PrRbS$_{2}$ (R-3m, no. 166) ((0001) in-plane biaxial strain of +1.5%, no out-of-plane cell relaxation) was studied in DFT (PBEsol), where its electronic density of states near the Fermi level (within about 0.2 eV) equals 2.162 states/eV per atom, its average band velocity magnitude at E$_{F}$ equals 0.400 10⁵ m/s, its spin polarization near the Fermi level equals 100 %, its maximum local spin moment equals 1.914 μ_B, its strain-induced change in total energy equals 3.953 meV atom⁻¹ and its mean in-plane normal stress in the tension-positive convention equals 1.428 GPa.

Within DFT (r2SCAN), Cr$_{3}$Ge (Fm-3m, no. 225) (biaxially strained by +0.5% in the (111) plane) is found to have a magnetic moment per atom of 0.50 Bohr magnetons per atom.

Within hybrid DFT (HSE06), MnBSbO (Pmc21) (on the lattice of MnBAsO) is found to have a theoretical bandgap of 0.00 eV.

Within hybrid DFT (HSE06), Al$_{4}$PtNiCo$_{2}$ (Pmm2, no. 25) (remark: doubtful) is found to have a formation energy from the elements of -0.76 eV per atom.

Co$_{2}$RhSc$_{3}$ (I4/mmm, no. 139) was studied in MACE-MPA-0 (machine-learned potential), where its atomic volume equals 15.8 Å³/atom.

Within hybrid DFT (HSE06), LaPdSb2 (P4/nmm) is found to have a theoretical bandgap of 0.00 eV.

Within WC, Fe$_{3}$ScB$_{2}$ (P6/mmm, no. 191) is found to have a magnetic moment per atom of 0.53 Bohr magnetons per atom.

Nb$_{2}$La$_{2}$O$_{7}$ (C2/m, no. 12) was studied in DFT (r2SCAN) (remark: doubtful: the gap is so narrow that the bands may be crossed or inverted), where its theoretical minimum direct energy gap equals 0.304 eV.

Within DFT (r2SCAN), C15 NbCr2 (Fd-3m) is found to have a theoretical bandgap of 0.00 eV.

Within GFN1-xTB (tight binding), B$_{5}$SbAs$_{4}$ (R3m, no. 160) is found to have an atomic volume of 13.7 Å³/atom.

Al4GaAs5 (I-4) was studied in DD-r2SCANH, where its theoretical minimum direct energy gap equals 2.733 eV.

ScLaOS$_{2}$ (P4/nmm, no. 129) was studied in MACE-MPA-0 (machine-learned potential), where its bulk elastic modulus equals 80 GPa.

CuRb$_{2}$Po$_{2}$ (Ibam, no. 72) (biaxially strained by +1.5% in the (001) plane) was studied in DFT (LDA), where its electronic density of states near the Fermi level (within about 0.2 eV) equals 0.913 states/eV per atom.

Within DFT (PBEsol), LuVAsO (Pmma) is found to have a G$_{H}$ of 20.04 GPa, a Young's modulus (Voigt–Reuss–Hill average) of 56.40 GPa, a maximum local spin moment of 1.732 μ_B, a Poisson's ratio (Hill) of 0.407, a longitudinal wave velocity of the polycrystalline aggregate of 4.095 km s⁻¹ and a polycrystalline transverse sound velocity of 1.619 km s⁻¹.

Within optPBE-vdW, TaNbVO$_{6}$ (P4$_{2}$nm, no. 102) (FM state) is found to have an electronic density of states near the Fermi level (within about 0.4 eV) of 0.363 states/eV per atom, a spin polarization near the Fermi level of 47.20 % and a maximum local spin moment of 2.216 μ_B.

CoSrSb (P6$_{3}$/mmc, no. 194) was studied in SevenNet-0 (machine-learned potential), where its G$_{H}$ equals 20.94 GPa, its Young's modulus (Voigt–Reuss–Hill average) equals 55.15 GPa, its elastic stiffness c11 equals 93.84 GPa, its elastic stiffness c12 equals 52.72 GPa, its elastic stiffness c13 equals 30.19 GPa and its elastic stiffness c33 equals 60.08 GPa.

Within HSE06@PBE, Hf$_{2}$SnCa$_{3}$O$_{9}$ (P4/mmm, no. 123) (at 1.5 gigapascals) is found to have a theoretical bandgap of 4.86 eV.

Experiment gives CaSnO3 (Pm-3m) a volume of 10.97 Å³/atom (diffraction). Within DFT (PBEsol), CaSnO3 (I4/mcm) is found to have an atomic volume of 12.5 Å³/atom.

Within AM05, AlPt$_{3}$ (Pm-3m, no. 221) (biaxially strained by +2% in the (111) plane) is found to have an electronic density of states near the Fermi level (within about 0.2 eV) of 0.698 states/eV per atom and an average band velocity magnitude at E$_{F}$ of 3.820 10⁵ m/s.

Within hybrid DFT (HSE06), TiSrH$_{4}$ (R-3m, no. 166) is found to have a lowest zone-centre optic mode frequency (negative when imaginary) of 128.6 cm⁻¹.

Within DFT (r2SCAN), SnCdPb$_{6}$Se$_{8}$ (P2/m, no. 10) (uniaxially strained by -1.5% along [100], zero transverse strain) is found to have a strain-induced change in total energy of 1.885 meV atom⁻¹ and a uniaxial tensile stress (negative in compression) of -1.351 GPa.

CS$_{14}$ (R-3m, no. 166) (at 1.5 gigapascals) was studied in r2SCAN+D3(BJ)-ATM, where its theoretical bandgap equals 2.54 eV.

Ta2Se8ICl (P1) was studied in DFT (LDA) (remark: doubtful: the gap is so narrow that the bands may be crossed or inverted), where its theoretical minimum direct energy gap equals 0.172 eV.

Within DFT (PBEsol), Mn$_{2}$Sb$_{3}$ (R-3c, no. 167) is found to have a theoretical density of 7.947 g/cm3, an average distance from each atom to its closest neighbor of 2.539 angstrom, a lattice constant a of 6.489 angstrom, a unit-cell parameter c of 16.34 angstrom and a Mn-site bond length averaged over the 6 nearest neighbours of 2.570 angstrom.